Calculated properties

Q: What does BLYP give for CuNi3 (I4/mmm)?
A: The net spin moment is 0.4 μB per atom.

Task: estimate the DFT-PBE result for ordered Sn0.25Si0.75 (P3m1) (+0.8% (0001) biaxial strain).
Answer: average volume per atom 24 Å³ per atom

Measurements on CuTi (P4/nmm) find a formation enthalpy of -19.2 kJ/mol (powder, high-temperature calorimetry).
Q: What does PET-OMat-S (machine-learned potential) give for γ-CuTi (P4/nmm)?
A: The ΔE_f is -0.1 eV/atom.

Task: estimate the DFT (LDA) result for Ca2BaAs2 (P-3m1).
Answer: calculated E_g^dir 1.294 eV